Q: What does r2SCAN give for orthorhombic Mn4PtNi in Cmmm, orthorhombic (remark: doubtful: it relaxed to a cell whose proportions differ from the given one's by over 8%)?
A: The V/N is 15 Å³ per atom.

Q: What does GFN1-xTB (tight binding) give for trigonal ordered In0.5Ga0.5P0.5As0.5 in P3m1, trigonal ((10-10) biaxial strain, ε = +1.6%)?
A: The V/N is 25 Å³ per atom.

Task: estimate the vdW-DF3-opt1 result for LiPF6 in Fm-3m.
Answer: V/N 12 Å³ per atom

Task: estimate the PET-OMat-S (machine-learned potential) result for orthorhombic OsTeSe in Pmn21, orthorhombic.
Answer: V/N 21 Å³ per atom

Task: estimate the LC-ωPBE result for KPbIrH6 in F-43m.
Answer: V/N 13 Å³ per atom

Task: estimate the PET-OMAD-S (machine-learned potential) result for tetragonal Hf2Ti2O in P4/mmm, tetragonal (+1% axial strain in the [110] direction).
Answer: V/N 16 Å³ per atom

Task: estimate the rev-vdW-DF2 result for hexagonal plumbous oxide in P63mc, hexagonal.
Answer: V/N 23 Å³ per atom
As measured, PbO (P4/nmm) has a volume of 19.83 Å³/atom (295 K, diffraction).

Q: What does AM05 give for cubic KAg3ZrSe4 in P-43m, cubic (-0.8% axial strain in the [110] direction)?
A: The V/N is 29 Å³ per atom.

Task: estimate the EAM (force field) result for cubic Ti6PdPt in Pm-3, cubic ((110) biaxial strain, ε = +1.5%).
Answer: V/N 18 Å³ per atom

Task: estimate the r2SCAN result for Hf2TaNbC4 in P2/m.
Answer: V/N 12 Å³ per atom

Task: estimate the optB86b-vdW result for orthorhombic NbPt in Pmma, orthorhombic (+1.6% axial strain in the [001] direction).
Answer: V/N 16 Å³ per atom

Q: What does r2SCAN give for orthorhombic ordered Mg0.25Cd0.5Hg0.25Se in Amm2, orthorhombic?
A: The V/N is 28 Å³ per atom.

Task: estimate the LDA result for PdPt2Bi2 in R-3m (+2% biaxial strain in the (0001) plane).
Answer: V/N 21 Å³ per atom

Q: What does r2SCAN give for rhombohedral LaAuGa2 in R-3m, rhombohedral ((0001) biaxial strain, ε = +3%)?
A: The V/N is 23 Å³ per atom.

Task: estimate the r2SCAN result for monoclinic MgPb2SnTe4 in C2/m, monoclinic (pressure: 3 GPa).
Answer: V/N 30 Å³ per atom

Q: What does HSE06 give for η-Mn3N2 in I4/mmm (-1.5% biaxial strain in the (001) plane)?
A: The V/N is 11 Å³ per atom.